Calculated properties

Sr4SnO6 in R-3c; r2SCAN; shear modulus G 52.7 GPa; E 134 GPa; Poisson's ratio σ 0.27; mass density 5.51 g/cm3; bulk modulus −V(∂P/∂V) 96.5 GPa; universal anisotropic index 0.35
Sr₂ScMoO₆ in C2/m; r²SCAN+U; shear modulus G 55.1 GPa; E 148 GPa; Poisson's ratio σ 0.35; mass density 5.30 g/cm3; bulk modulus −V(∂P/∂V) 161 GPa; universal anisotropic index 3.1
CaV₂O₆ in C2/m; r2SCAN; shear modulus G 43.4 GPa; E 106 GPa; Poisson's ratio σ 0.22; mass density 3.57 g/cm3; bulk modulus −V(∂P/∂V) 47.3 GPa; universal anisotropic index 2.5 [experiment: bulk modulus = 49.1 GPa (powder, high-pressure synchrotron X-ray diffraction)]
C₁₃H₂₂SSi₂ in P1̄; r²SCAN+rVV10; shear modulus G 4.5 GPa; E 11.3 GPa; Poisson's ratio σ 0.26; mass density 1.14 g/cm3; bulk modulus −V(∂P/∂V) 7.4 GPa; universal anisotropic index 2.5
Sr2NiRh4As3 in P-4m2; r2SCAN; shear modulus G 46.3 GPa; E 124 GPa; Poisson's ratio σ 0.34; mass density 7.97 g/cm3; bulk modulus −V(∂P/∂V) 126 GPa; universal anisotropic index 0.14
Ba₃InP₃ in Cmce; r²SCAN+rVV10; shear modulus G 18.0 GPa; E 47.6 GPa; Poisson's ratio σ 0.32; mass density 4.58 g/cm3; bulk modulus −V(∂P/∂V) 44.0 GPa; universal anisotropic index 0.33
HfRh4Zn2Ge in P4/mmm; r2SCAN; shear modulus G 78.0 GPa; E 208 GPa; Poisson's ratio σ 0.33; mass density 11.6 g/cm3; bulk modulus −V(∂P/∂V) 207 GPa; universal anisotropic index 0.79
LaY₂Pd₄Ga₂ in C2/m; r2SCAN; shear modulus G 26.4 GPa; E 72.5 GPa; Poisson's ratio σ 0.37; mass density 7.81 g/cm3; bulk modulus −V(∂P/∂V) 95.4 GPa; universal anisotropic index 0.56
MnRhSi in Pnma; r2SCAN; shear modulus G 76.6 GPa; E 197 GPa; Poisson's ratio σ 0.29; mass density 7.40 g/cm3; bulk modulus −V(∂P/∂V) 147 GPa; universal anisotropic index 0.56
Sr₂PtAu₃ in Pmm2; r2SCAN; shear modulus G 17.9 GPa; E 49.0 GPa; Poisson's ratio σ 0.37; mass density 10.6 g/cm3; bulk modulus −V(∂P/∂V) 55.1 GPa; universal anisotropic index 1.4
PrIn₂Cl₅ in Pnma; r²SCAN+rVV10; shear modulus G 10.8 GPa; E 28.3 GPa; Poisson's ratio σ 0.31; mass density 4.10 g/cm3; bulk modulus −V(∂P/∂V) 23.3 GPa; universal anisotropic index 0.87
La5SnSi2 in I4/mcm; r2SCAN; shear modulus G 23.9 GPa; E 61.7 GPa; Poisson's ratio σ 0.29; mass density 5.93 g/cm3; bulk modulus −V(∂P/∂V) 46.8 GPa; universal anisotropic index 0.40
Fe3Co4Ga in P4/mmm; r2SCAN; shear modulus G 114 GPa; E 290 GPa; Poisson's ratio σ 0.27; mass density 8.56 g/cm3; bulk modulus −V(∂P/∂V) 205 GPa; universal anisotropic index 0.57
Bi₂MnF₁₂ in P1; r²SCAN+U; shear modulus G 20.1 GPa; E 49.3 GPa; Poisson's ratio σ 0.23; mass density 5.79 g/cm3; bulk modulus −V(∂P/∂V) 24.1 GPa; universal anisotropic index 3.5
Ca2NiPt3Si4 in P-4m2; r2SCAN; shear modulus G 44.9 GPa; E 121 GPa; Poisson's ratio σ 0.35; mass density 8.23 g/cm3; bulk modulus −V(∂P/∂V) 133 GPa; universal anisotropic index 0.74
FeGa2Se3S in P1; r2SCAN; shear modulus G 24.6 GPa; E 61.9 GPa; Poisson's ratio σ 0.26; mass density 4.66 g/cm3; bulk modulus −V(∂P/∂V) 42.8 GPa; universal anisotropic index 1.1
Bi3IrS6 in P21/m; r²SCAN+rVV10; shear modulus G 17.1 GPa; E 45.2 GPa; Poisson's ratio σ 0.32; mass density 7.04 g/cm3; bulk modulus −V(∂P/∂V) 38.3 GPa; universal anisotropic index 2.9
MnPd₄Cu₄ in I4/mmm; r2SCAN; shear modulus G 57.4 GPa; E 154 GPa; Poisson's ratio σ 0.34; mass density 10.1 g/cm3; bulk modulus −V(∂P/∂V) 164 GPa; universal anisotropic index 1.2
ZrPdCuAl in P-6m2; r2SCAN; shear modulus G 61.3 GPa; E 162 GPa; Poisson's ratio σ 0.32; mass density 7.36 g/cm3; bulk modulus −V(∂P/∂V) 147 GPa; universal anisotropic index 0.09
C₁₈H₂₀N₂NiO₄ in P1̄; r²SCAN+rVV10; shear modulus G 5.6 GPa; E 14.9 GPa; Poisson's ratio σ 0.33; mass density 1.69 g/cm3; bulk modulus −V(∂P/∂V) 13.6 GPa; universal anisotropic index 3.7
ScPtGa2 in Cmcm; r2SCAN; shear modulus G 58.6 GPa; E 153 GPa; Poisson's ratio σ 0.30; mass density 9.35 g/cm3; bulk modulus −V(∂P/∂V) 128 GPa; universal anisotropic index 0.83
TbBi in Fm3̄m; r²SCAN+rVV10; shear modulus G 38.1 GPa; E 94.9 GPa; Poisson's ratio σ 0.24; mass density 9.81 g/cm3; bulk modulus −V(∂P/∂V) 61.7 GPa; universal anisotropic index 1.3
YbI₂ in P3̄m1; r²SCAN+rVV10; shear modulus G 9.1 GPa; E 22.8 GPa; Poisson's ratio σ 0.25; mass density 6.05 g/cm3; bulk modulus −V(∂P/∂V) 14.6 GPa; universal anisotropic index 1.2 [experiment: density = 5.8 g/cm³ (hexagonal)]
SrYNiO₄ in I4mm; r²SCAN+U; shear modulus G 86.4 GPa; E 218 GPa; Poisson's ratio σ 0.26; mass density 5.85 g/cm3; bulk modulus −V(∂P/∂V) 153 GPa; universal anisotropic index 0.18
LiCo₆Ge₆ in P6/mmm; r2SCAN; shear modulus G 105 GPa; E 261 GPa; Poisson's ratio σ 0.25; mass density 8.06 g/cm3; bulk modulus −V(∂P/∂V) 170 GPa; universal anisotropic index 0.06 [experiment: density = 7.67 g/cm³]
K₂CeAg₂Se₄ in C2/m; r²SCAN+rVV10; shear modulus G 18.6 GPa; E 47.5 GPa; Poisson's ratio σ 0.28; mass density 5.22 g/cm3; bulk modulus −V(∂P/∂V) 35.2 GPa; universal anisotropic index 0.40
K₂Ni(H₂P₂O₇)₂·2H₂O in P1̄; r²SCAN+U; shear modulus G 14.2 GPa; E 35.9 GPa; Poisson's ratio σ 0.27; mass density 2.47 g/cm3; bulk modulus −V(∂P/∂V) 24.5 GPa; universal anisotropic index 1.9
Co₂Ge₃O₈ in C2/m; r²SCAN+U; shear modulus G 59.6 GPa; E 160 GPa; Poisson's ratio σ 0.34; mass density 5.66 g/cm3; bulk modulus −V(∂P/∂V) 164 GPa; universal anisotropic index 3.2 [experiment: Co2Ge3O8 (ordered spinel, P4332): density = 5.51 g/cm³ (X-ray density)]
V₃W₃Al₂ in Pmm2; r2SCAN; shear modulus G 97.2 GPa; E 254 GPa; Poisson's ratio σ 0.31; mass density 10.8 g/cm3; bulk modulus −V(∂P/∂V) 219 GPa; universal anisotropic index 0.43
Mg5Rh4Pt in P4/mmm; r2SCAN; shear modulus G 65.4 GPa; E 168 GPa; Poisson's ratio σ 0.28; mass density 8.14 g/cm3; bulk modulus −V(∂P/∂V) 130 GPa; universal anisotropic index 0.37
Ca₃Mn₂Si₃O₁₂ in I4₁/a; r²SCAN+U; shear modulus G 63.8 GPa; E 167 GPa; Poisson's ratio σ 0.31; mass density 3.82 g/cm3; bulk modulus −V(∂P/∂V) 149 GPa; universal anisotropic index 0.08
V2Mo2Al in C2/m; r2SCAN; shear modulus G 75.6 GPa; E 200 GPa; Poisson's ratio σ 0.33; mass density 7.33 g/cm3; bulk modulus −V(∂P/∂V) 192 GPa; universal anisotropic index 0.20